Calculated properties

formula & space group & system & measured & method & remark & result \\
\hline
CrV$_2$MoN$_4$ & P$\bar{3}$m1 & +1% biaxial strain in the (0001) plane & - & PBEsol+DMFT & - & largest paramagnetic-state d-shell local moment at long times 0.722 μB; maximum instantaneous local moment of a d shell 2.002 μB; mass enhancement m*/m 1.537 \\
Nb4Mo3Ni2 & P-3m1 & -2.25% uniaxial strain along [1-100] & - & r2SCAN & - & density of states within about 0.2 eV of the Fermi energy 1.010 states/eV per atom; strain-induced change in total energy 4.317 meV per atom; uniaxial stress (tension positive) -4.043 GPa \\
B20 CrGe & P2$_1$3 & - & - & PBEsol & - & magnetic moment 0.37 μB per atom \\
Zn$_2$VSe$_4$ & I$\bar{4}$ & +1.2% biaxial strain in the (001) plane & - & PBEsol & - & density of states within about 0.2 eV of the Fermi energy 0.390 states/eV per atom; spin polarisation near the Fermi level 99.56 %; largest atomic spin magnetic moment 1.068 μB; strain-induced change in total energy 0.829 meV per atom; mean in-plane normal stress in the tension-positive convention 0.559 GPa \\
U$_4$Te$_3$O$_4$ & I4/mmm & +4.5% uniaxial strain along [001], other dimensions held & - & PBEsol & - & average nearest-neighbour interatomic distance 2.542 Å; minimum distance from U to its nearest neighbors 2.255 Å; maximum first-shell U–neighbour separation r$_{max}$ 2.360 Å \\
FeNiZn$_4$Cd$_2$ & P4/mmm & - & - & MACE-MPA-0 (machine-learned potential) & without LO-TO splitting & ω$_{max}$(Γ) 188 cm^-1 \\
C$_{26}$H$_{12}$S$_8$ & P$\bar{1}$ & at 2 GPa & - & vdW-DF & doubtful & effective mass of electrons 1.91 m₀ \\
NaCuSe & Cmme & +2% biaxial strain in the (001) plane & unstrained NaCuSe (P4/nmm): volume 19.11 Å³/atom (diffraction) & PBEsol & - & volume 24.2 Å3/atom \\
Al$_6$SbAs$_5$ & R3 & - & - & HSE06 & - & computed lowest direct band-gap energy E$_{dir}$ 2.138 eV; G$_{VRH}$ 41.12 GPa; Hill Young's modulus E$_H$ 103.6 GPa; second-order elastic constant C$_{11}$ 132.1 GPa; second-order elastic constant C$_{12}$ 48.13 GPa; second-order elastic constant C$_{13}$ 34.02 GPa \\
InGa$_3$As$_2$Bi$_2$ & Pmm2 & - & - & PET-OMat-S (machine-learned potential) & - & bulk modulus B 41 GPa \\
Rb2LiAgBr2Cl2 & Pmm2 & - & - & vdW-DF3-opt1 & doubtful: it includes the strain energy of another functional's geometry & E$_f$ -1.64 eV per atom \\
CaLaPt$_2$Ni$_6$B$_2$ & P6/mmm & -2% biaxial strain in the (0001) plane & - & PBEsol & - & density of states within about 0.4 eV of the Fermi energy 0.429 states/eV per atom; strain-induced change in total energy 11.14 meV per atom; mean in-plane normal stress in the tension-positive convention -6.914 GPa \\
Ba$_2$NbMoO$_6$ & Fm$\bar{3}$m & at 20 GPa & - & WC & not the ground state & computed E$_g$ 0.00 eV \\
PtAg2CuSn2 & Immm & - & - & PBEsol & - & computed E$_g$ 0.00 eV \\
InCuTiCl$_6$ & P312 & +1.5% biaxial strain in the (0001) plane & - & PBEsol & - & strain-induced change in total energy 1.361 meV per atom; mean in-plane normal stress in the tension-positive convention 0.609 GPa \\
V$_2$MoSe$_6$ & P$\bar{6}$m2 & +1% uniaxial strain along [11-20] & - & r2SCAN+rVV10 & - & mean lateral strain ε$_{lat}$ -0.204 % \\